(010) Sn3SeTe2 surface in C2/m, monoclinic, 13.1 Å thick | DFT-PBEsol | computed lowest direct bandgap: 0.369 eV
In3Se2S in Cm, sheet, 2 layers | rev-vdW-DF2 | computed lowest direct bandgap: 1.115 eV
(100) Sr2CN2Cl2 surface in C2/m, monoclinic, 9.5 Å thick | revPBE | computed lowest direct bandgap: 4.169 eV
arsenic(III) telluride (As2Te3) in C2/m, monoclinic | r2SCAN+rVV10 | computed lowest direct bandgap: 0.557 eV; vs expt.: band gap = 1.0 eV (298 K)
(010) GeSiO4 surface in Cmmm, orthorhombic, 6.1 Å thick | PBE+D3(BJ) | computed lowest direct bandgap: 2.418 eV
tellurantimony (antimony tritelluride) | DFT-r2SCAN | computed lowest direct bandgap: 0.287 eV
(110) Cd2SSe surface in P4/mmm, tetragonal, 8.3 Å thick | DFT-r2SCAN (remark: doubtful: the gap is so narrow that the bands may be crossed or inverted) | computed lowest direct bandgap: 1.027 eV
(100) Ga5As2Sb3 surface in Imm2, orthorhombic, 8.4 Å thick | HSEsol | computed lowest direct bandgap: 1.315 eV
WSeTe in P-3m1, sheet, 1 layer | LDA (VWN) | computed lowest direct bandgap: 1.407 eV
Bi4S3Te3 in C2/m, monoclinic, freestanding sheet, 2L | PBE+D3 (remark: doubtful: the gap is so narrow that the bands may be crossed or inverted) | computed lowest direct bandgap: 0.181 eV; vs expt.: bulk Bi2Te1.5S1.5 (alloy, R-3m): band gap = 0.2 eV (ARPES at 10-80 K)
(11-20) wurtzite indium(III) phosphide surface, 8.3 Å thick | GLLB-SC | computed lowest direct bandgap: 2.731 eV; vs expt.: InP (P63mc): band gap = 1.42 eV (nanostructure, 300 K, photoluminescence)
high-temperature clinoenstatite (magnesium metasilicate) in C2/c, monoclinic | DFT-r2SCAN | computed lowest direct bandgap: 5.644 eV; vs expt.: MgSiO3 (enstatite, Pbca): band gap = 8.8 eV (300 K, normal-incidence specular reflectance)
(001) KO4Cl surface in Pnma, orthorhombic, 11.2 Å thick | PBE0@PBE | computed lowest direct bandgap: 8.197 eV; vs expt.: bulk KO4Cl (Pnma): band gap = 6.0 eV (approximate value)
1T-tin(IV) selenide, freestanding sheet, 3L | PBE+D3(BJ) | computed lowest direct bandgap: 0.925 eV; vs expt.: bulk SnSe2 (CdI2 type (C6), P-3m1): smallest direct gap = 1.62 eV (direct transition, optical absorption)
zinc(II) sulfide (ZnS), (10-10)-oriented slab, ca. 10 Å thick, outermost sulfur exchanged for tellurium | DFT (LDA) | computed lowest direct bandgap: 0.686 eV
(0001) corundum-type indium sesquioxide surface in R-3c, rhombohedral, 4.9 Å thick | HSE06@PBE | computed lowest direct bandgap: 2.659 eV; vs expt.: bulk In2O3 (bixbyite, Ia-3): optical gap = 3.71 eV